Calculations on rhombohedral InCr(BO3)2 (R-3, rhombohedral) with r²SCAN+U yield a volume of 9.6 Å³ per atom.
Calculations on As2SeS2 (P21/c) with r²SCAN+rVV10 yield a volume of 24.3 Å³ per atom.
With r²SCAN, we obtain for orthorhombic NaCd12In (Ima2, orthorhombic) a volume of 23.8 Å³ per atom.
Calculations on cubic Rh3Ga3Ge4 (Im-3m, cubic) with r²SCAN yield a volume of 16.4 Å³ per atom.
Calculations on Heusler Co2ZrSn with r²SCAN yield a volume of 15.3 Å³ per atom. In experiments on Co2ZrSn (Fm-3m), the volume is 15.13 Å³/atom (diffraction).
With r²SCANh, we obtain for cubic Zn5Si3P6Te2 (I-43m, cubic) a volume of 20.8 Å³ per atom.
Calculations on triclinic MgNb6O16 (P1, triclinic) with r²SCAN yield a volume of 12.0 Å³ per atom.
Calculations on monoclinic Y2ScRu2 (C2/c, monoclinic) with GGA-PBEsol yield a volume of 21.0 Å³ per atom.